First-principles data

crystal; space group; system; theory; result; measured
ilmenite LiNbO₃; -; at 12 GPa; PBEsol; "lattice constant a 5.069 Å; unit-cell parameter c 13.32 Å; crystal density 4.970 g/cm3; average nearest-neighbour interatomic distance 1.899 Å; shortest O–neighbor distance in the first coordination shell 1.873 Å; first-shell O bond distance (max.) 2.121 Å"; "LiNbO3 (R-3) at ambient pressure: a = 5.212, c = 14.356 Å (diffraction); LiNbO3 (trigonal 3m, R3c) at ambient pressure: density = 4.64 g/cm³ (single crystal)"
GaAl₅N₆; P-6m2, No. 187; -; PET-OMat-S (machine-learned potential); softest optical mode frequency at q = 0 (negative if unstable) -143.1 cm^-1; -
face-centered cubic Al; -; -; PET-MAD-S 1.6 (machine-learned potential); mean atomic volume 15.9 Å³ per atom; volume = 16.41 Å³/atom (diffraction)
GaSe; -; 2D sheet; HSE06@PBE; ionization energy 6.28 eV; -